Computed values

[vdW-DF-C09] ScTe2Sb3Se (space group R3m, rhombohedral) (remark: doubtful: it includes the strain energy of another functional's geometry): enthalpy of formation = -0.26 eV/atom
[r²SCAN] Ru2B3 (space group P6_3/mmc, hexagonal), (0001)-plane biaxial strain: +1%: mean atomic volume = 9.5 Å³ per atom; vs expt.: unstrained Ru2B3 (P63/mmc): volume 9.36 Å³/atom (diffraction)
[MACE-MPA-0 (machine-learned potential)] CsPbClI2 (space group P4/mmm, tetragonal) (remark: without LO-TO splitting): maximum zone-center phonon frequency (no LO-TO splitting) = 96 1/cm
[SevenNet-0 (machine-learned potential)] Ca6SnO8 (space group Fm-3m, cubic) (remark: without LO-TO splitting): maximum zone-center phonon frequency (no LO-TO splitting) = 502 1/cm